At the MACE-MPA-0 (machine-learned potential) level, a sheet of Zr2SSe2Te (space group Pm) (1 layer) (remark: doubtful: it includes the strain energy of another functional's geometry) shows a formation energy from the elements of -1.27 eV/atom.

At the DFT-PBEsol level, neutral V<sub>Si</sub> in hexagonal diamond Si (periodic cell with 36 atoms) shows a computed E<sub>LUMO</sub> − E<sub>HOMO</sub> of 0.000 eV.

According to DFT (r2SCAN), Hg<sub>Cd</sub> (site 2 of 2) in MgCd<sub>2</sub>S<sub>3</sub> (space group P6<sub>3</sub>mc, no. 186) (substituted fraction x = 1/12) has a cell parameter a of 4.118 angstrom, a lattice constant c of 20.05 angstrom, an average distance from the dopant site to its 4 nearest neighbors of 2.563 angstrom and a volume change per atom of 0.146 %.

As measured, bulk BaO (Fm-3m) has a band gap of 4.2 eV (single crystal). At the DFT-PBEsol level, rock-salt BaO(001) (slab thickness = 14.0 Å) shows a computed band gap of 1.99 eV.

According to DFT-PBEsol, ordered In<sub>0.2</sub>Ga<sub>0.8</sub>P(100) (space group Imm2, no. 44) (slab thickness = 7.9 Å) has a computed band gap of 1.27 eV.

At the DFT-PBEsol level, the (11-20) surface of CuPt-ordered Ga2PAs (space group R3m) (5.8 Å film) shows a valence band maximum below the vacuum level of 5.19 eV.

At the DFT-PBE level, Sb<sub>Si</sub> in rutile-type SiO<sub>2</sub> (substituted fraction x = 1/8) (remark: doubtful) shows a total magnetization of the cell of 0.497 μ_B and a maximum local spin moment of 0.086 μ_B.

According to PBE+D3(BJ), ZrPtS<sub>2</sub>Se<sub>2</sub> (space group Pm, no. 6) has a formation energy from the elements of -0.90 eV/atom.

At the DFT-PBEsol level, antifluorite Na<sub>2</sub>O(111) (slab thickness = 19.2 Å) shows an average nearest-neighbor distance of 2.395 angstrom, a distance between the top and bottom atomic planes of the slab of 17.59 angstrom and a minimum distance between any two atoms of 2.394 angstrom.

According to DFT-PBEsol, Zr substituting for Nb in TaNbO5 (space group P2/m) (1 in 4) has a cell parameter a of 3.858 angstrom, a b lattice parameter of 7.742 angstrom, a lattice constant c of 6.893 angstrom, an average distance from the dopant site to its 6 nearest neighbors of 2.077 angstrom and a volume change per atom of 1.459 %.

At the HSE06@PBE level, Al2PAs (space group Pmn21) shows a computed band gap of 2.06 eV.

When bulk AlN (P63mc) is measured, the band gap is 6.28 eV. According to DFT-PBE, AlN(11-20) (slab thickness = 4.7 Å) has a computed band gap of 2.02 eV.

At the DFT (LDA) level, Br substituting for S (site 2 of 3) in Cd2Zn2S3Se (space group P3m1) (1 in 12) (remark: doubtful: it includes the strain energy of another functional's geometry) shows a ΔE<sub>sub</sub> of 1.31 eV.

At the revPBE level, Y<sub>7</sub>InO<sub>12</sub> (space group Pm, no. 6) (remark: doubtful: it includes the strain energy of another functional's geometry) shows a mixing enthalpy with respect to P21/m Y<sub>2</sub>O<sub>3</sub> and P21/m In<sub>2</sub>O<sub>3</sub> of 10.86 meV/atom.

According to SCAN, neutral Li<sub>Nb</sub> in rhombohedral LiNbO<sub>3</sub> (space group R3c, no. 161) (40-atom simulation cell, with respect to the elemental phases) (remark: doubtful: it includes the strain energy of another functional's geometry) has an energy of formation of 11.63 eV.

According to DFT-PBEsol, B<sub>C</sub> in Hf<sub>2</sub>CSn MAX phase (space group P6<sub>3</sub>/mmc, no. 194) (substituted fraction x = 1/8) (remark: doubtful) has a ΔE<sub>sub</sub> of 0.74 eV.

According to DFT-PBEsol, Co<sub>Cu</sub> in NiCu (space group P-6m2, no. 187) (5.56% Co-doped) has a density of states N(E) averaged over approximately E<sub>F</sub> ± 0.4 eV of 1.140 states/eV per atom, a spin polarization ratio near the Fermi energy of -32.88 % and a total magnetization of the cell of 6.694 μ_B.

At the HSE06@PBE level, Hf<sub>2</sub>Sn<sub>2</sub>S<sub>5</sub>O<sub>3</sub> (space group Cm, no. 8) shows a computed band gap of 1.38 eV.

When bulk CdZnSe2 (alloy, F-43m) is measured, the band gap is 2.1 eV (experimental value quoted from Adachi's 2009 compilation). At the DFT-PBEsol level, the (11-20) surface of CdZnSe2 (space group P3m1) (8.4 Å film) shows a computed band gap of 1.65 eV.

Experimentally, LaMn2Si2 (I4/mmm) has a volume of 18.03 Å³/atom (diffraction). According to DFT-PBE, LaMn<sub>2</sub>Si<sub>2</sub> (space group I4/mmm, no. 139) has an average volume per atom of 17.1 Å³/atom.

According to RPBE, Fe substituting for Co in PtCoO2 (space group R-3m) (under -2.25% of biaxial strain in the (0001) plane (on the ordered crystal's own axes), 25% Fe) has a density of states N(E) averaged over approximately E<sub>F</sub> ± 0.4 eV of 0.437 states/eV per atom, a spin polarization ratio near the Fermi energy of -43.09 %, a total magnetization of the cell of 0.678 μ_B and a maximum local spin moment of 0.855 μ_B.

At the SevenNet-0 (machine-learned potential) level, Nb<sub>8</sub>CN<sub>7</sub> (space group P-3m1, no. 164) shows an average volume per atom of 11.0 Å³/atom.

At the MACE-MPA-0 (machine-learned potential) level, PdNi<sub>4</sub> (space group C2/m, no. 12) shows an average volume per atom of 12.0 Å³/atom.

At the rev-vdW-DF2 level, a two-dimensional (2D) nanosheet of ordered Hf<sub>0.5</sub>Ti<sub>0.5</sub>SSe (space group Pm, no. 6) (2-layer-thick film) (remark: doubtful) shows a valence band maximum below the vacuum level of 5.82 eV.